Calculated properties

Ni<sub>9</sub>Fe<sub>2</sub>Mn (P-3m1) by revTPSS -> volume per atom 10.7 Å³ per atom
GaAl3N4 (P-43m) by MS2 -> volume per atom 10.6 Å³ per atom
Nd$_{2}$CuO$_{4}$ (No. 139) by PBEsol -> volume per atom 12.7 Å³ per atom; vs experiment: volume 13.57 Å³/atom (293 K, diffraction)
AlBNAs (P-6m2) by r2SCAN+D3(BJ) -> volume per atom 15.6 Å³ per atom
CoPd3Ge2Si2 (Pm), at 6 GPa by PET-OMat-S (machine-learned potential) -> volume per atom 14.4 Å³ per atom
Ti<sub>2</sub>ZrBa<sub>3</sub>O<sub>9</sub> (P4mm), +1% (001) biaxial strain by SevenNet-l3i5 (machine-learned potential) -> volume per atom 14.1 Å³ per atom
Mg<sub>2</sub>LiNaF<sub>6</sub> (Amm2), pressure: 5 GPa by PBEsol -> volume per atom 9.8 Å³ per atom
Sn<sub>3</sub>HfO<sub>8</sub> (Immm) by PBE -> volume per atom 12.7 Å³ per atom
MgSnO<sub>2</sub> (P4/nmm) by LDA -> volume per atom 16.5 Å³ per atom
HgPbSSe (R3m), pressure: 2 GPa by SevenNet-0 (machine-learned potential) -> volume per atom 25.0 Å³ per atom
Si<sub>5</sub>Ge<sub>3</sub> (P-43m), -2% (110) biaxial strain by GFN1-xTB (tight binding) -> volume per atom 22.3 Å³ per atom
BiKO<sub>2</sub> (R-3m), pressure: 5 GPa by PBE+D3 -> volume per atom 16.7 Å³ per atom; vs experiment: BiKO2 (C2/c) at ambient pressure: volume 18.92 Å³/atom (diffraction)